[r2SCAN-L] trigonal ScAl2Si2 (P-3m1, No. 164): volume per atom = 18 A^3/atom
[DFT-HSE06] 211 MAX phase V2AlC, under uniaxial strain of +1.5% in the [1-100] direction: volume per atom = 12 A^3/atom
[BLYP] cubic ordered Mg0.75Hg0.25Te (P-43m, No. 215): volume per atom = 37 A^3/atom
[HSE03] Hf4Sn2Bi5Sb (Fmm2): volume per atom = 25 A^3/atom
[PET-OMat-S (machine-learned potential)] cubic Rh7Ga (Fm-3m, No. 225): volume per atom = 14 A^3/atom
[DFT-r2SCAN] V3PdCu (I4mm): volume per atom = 13 A^3/atom
[r2SCAN+rVV10] tetragonal Hf3Te2 (I4/mmm, No. 139), under uniaxial strain of +3% in the [100] direction: volume per atom = 25 A^3/atom
[r2SCAN+rVV10] tetragonal SrMgPd2Ga (I-4m2, No. 119): volume per atom = 21 A^3/atom
[r2SCAN+D3(BJ)-ATM+SOC] monoclinic GaSeCl (P21/m, No. 11): volume per atom = 26 A^3/atom
[DFT-PBEsol] tetragonal Ta2V (P4/nmm, No. 129): volume per atom = 16 A^3/atom
[DFT-r2SCAN] cubic Hf3SnO8 (P-43m, No. 215): volume per atom = 11 A^3/atom
[GFN1-xTB (tight binding)] rhombohedral ordered In0.8Ga0.2P (R3m, No. 160): volume per atom = 26 A^3/atom
[vdW-DF3-opt2] Sn4SeTe3 (Pmmm): volume per atom = 31 A^3/atom
[DFT (LDA)] LaInO3 (P63/mmc), -1% uniaxial strain along [11-20]: volume per atom = 15 A^3/atom [expt.: unstrained LaInO3 (Pnma): volume 13.97 Å³/atom (295 K, diffraction)]
[DFT-PBEsol] CdAgZn (P-6m2): volume per atom = 17 A^3/atom
[DFT-r2SCAN] orthorhombic ordered Mo0.5W1.5Ta (Amm2, No. 38): volume per atom = 16 A^3/atom